First-principles data

| Crystal | Symmetry | System | Functional | Result | experiment |
|---|---|---|---|---|---|
| Cs$_{2}$AgP | Cmcm | - | DFT-PBE | calculated band gap 1.02 eV | - |
| La2CoO4 | I4/mmm | - | r²SCAN+U | formation energy -3.03 eV per atom | - |
| CsCuF4 | P4/mmm | double counting: following, kelvin: 600 | PBEsol+DMFT at 600 K, paramagnetic | paramagnet's largest lasting local moment along one axis by DMFT 1.8 μB | - |
| Li$_{9}$Mn$_{4}$Ti$_{3}$O$_{16}$ | P$\bar{1}$ | - | DFT-r2SCAN | density 3.88 g/cm³; energy above competing phases 47 meV/atom; cohesive energy 5.22 eV/atom; states at Fermi level 0.19 per eV per atom | - |
| vanadium(III) fluoride (VF$_{3}$) | R$\bar{3}$c | - | DFT-PBE | largest atomic moment 1.53 μB; magnetisation 0.43 T; size of the spin polarisation at Fermi level 100 %; lead of parallel spins over the best other order 32 meV per magnetic atom | - |
| SrRh4P3 | P4/mmm | - | DFT-r2SCAN | shear modulus 63 GPa; Young's modulus 162 GPa | - |
| rubidium hexaboride (RbB$_{6}$) | Pm$\bar{3}$m | - | DFT-r2SCAN | formation energy -0.01 eV per atom | - |
| WSiI$_{2}$Cl$_{5}$ | P2$_{1}$/m | - | r²SCAN+U+rVV10 | largest atomic moment 1.88 μB; magnetisation 0.00 T; lead of parallel spins over the best other order -164.8 meV per magnetic atom | - |
| GaPN$_{2}$ | I$\bar{4}$2d | - | DFT-HSE06 | calculated band gap 1.57 eV | - |
| skutterudite YRu$_{4}$P$_{12}$ | - | - | r²SCAN+rVV10 | magnetic moment 0.00 μB per atom | - |
| Mo$_{3}$S$_{3}$Br | R$\bar{3}$ | - | DFT-r2SCAN | volume 19.9 Å³ per atom | volume = 19.46 Å³/atom (diffraction) |
| beryllium carbonate (BeCO$_{3}$) | Pna2$_{1}$ | - | PBE0 | formation energy -1.97 eV per atom | BeCO3 (phase not stated): formation enthalpy = -245 kcal/mol, or -2.12 eV/atom (298.15 K) |
| EuRhGeH | P4/nmm | - | r²SCAN+U | energy of the trivalent state above the divalent one 0.57 eV per ion; shrinkage in volume from the divalent to the trivalent state 11.3 % | - |
| ZrCrSi | P4/nmm | - | DFT-PBE | density 5.91 g/cm³; cohesive energy 5.56 eV/atom; states at Fermi level 0.84 per eV per atom | - |
| Li3Cr3TiO8 | R-3m | - | DFT-r2SCAN | magnetic moment 0.00 μB per atom | - |
| La3Al | Pnma | - | DFT-PBE | volume 31.8 Å³ per atom | - |
| Cs$_{2}$HfSe$_{2}$S | Cmcm | - | DFT-HSE06 | calculated least direct gap 2.52 eV | - |
| Na$_{3}$Cu$_{3}$P$_{2}$ | R$\bar{3}$m | - | HSEsol | formation energy -0.38 eV per atom | - |
| Co2F3 | R-3c | - | r²SCAN+U | density 5.11 g/cm³; energy above competing phases 283 meV/atom | - |
| NaCo(CO3)2 | R3 | - | DFT-r2SCAN | density 3.32 g/cm³; energy above competing phases -6 meV/atom; cohesive energy 5.32 eV/atom | - |
| Cs2MoO(P2O7) | Pba2 | - | r²SCAN+U | volume 17.5 Å³ per atom | - |
| lead iodide (PbI$_{2}$) | I4/mmm | - | DFT-PBE | volume 43.4 Å³ per atom | PbI2 (R-3m): volume = 41.84 Å³/atom (diffraction) |
| UNpSe$_{5}$ | Pmmn | - | DFT-r2SCAN | formation energy -1.41 eV per atom | - |
| Tl$_{2}$TiO$_{3}$ | P2$_{1}$/m | - | DFT-PBE | density 6.68 g/cm³; energy above competing phases -69 meV/atom; cohesive energy 5.02 eV/atom | - |
| Mn2AsBr | R-3m | - | r²SCAN+U+rVV10 | volume 25.8 Å³ per atom | - |
| LaFe$_{2}$Si$_{2}$O$_{8}$ | P1 | - | r²SCAN+U | formation energy -2.73 eV per atom | - |
| CaPd$_{3}$Ti$_{4}$O$_{12}$ | Im$\bar{3}$ | - | DFT-r2SCAN | formation energy -2.46 eV per atom | - |
| Ti$_{4}$Ta$_{3}$V | Im$\bar{3}$m | - | DFT-r2SCAN | volume 17.3 Å³ per atom | - |
| potassium hexafluoroarsenate (KAsF$_{6}$) | R$\bar{3}$ | - | DFT-r2SCAN | volume 13.8 Å³ per atom | volume = 14.17 Å³/atom (291 K, diffraction) |
| FeRuO(PO$_{4}$) | C2/c | - | r²SCAN+U | density 4.90 g/cm³; energy above competing phases 93 meV/atom | - |
| LiSi$_{2}$N$_{3}$ | Cmc2$_{1}$ | - | AFQMC on cohesion (with the RPA's size correction) | cohesive energy by AFQMC 5.62 eV per atom; share of the cohesive energy that comes from correlation 36 % | - |
| Eu2TiN3H | Immm | - | DFT-r2SCAN | shear modulus 93 GPa; Young's modulus 227 GPa | - |